| crystal | symmetry | system | theory | remark | mean atomic volume [Å^3/atom] | measured |
|---|---|---|---|---|---|---|
| BiRuO₃ | R3c | biaxially strained by +1% in the (0001) plane | GGA-PBEsol | - | 11.9 | - |
| Sr2RuSnO6 | I4/m | - | MACE-MPA-0 (machine-learned potential) | - | 13.2 | - |
| Sn | P63/mmc | -0.8% biaxial strain in the (11-20) plane | GGA-PBEsol | - | 34.5 | unstrained Sn (I41/amd): volume 27.05 Å³/atom (diffraction) |
| LuTaO4 | P2/c | -0.75% uniaxial strain along [100] | MACE-MPA-0 (machine-learned potential) | doubtful: this method may have relaxed the cell to another structure than the given one | 12.6 | unstrained LuTaO4 (P2/c): volume 11.92 Å³/atom (diffraction) |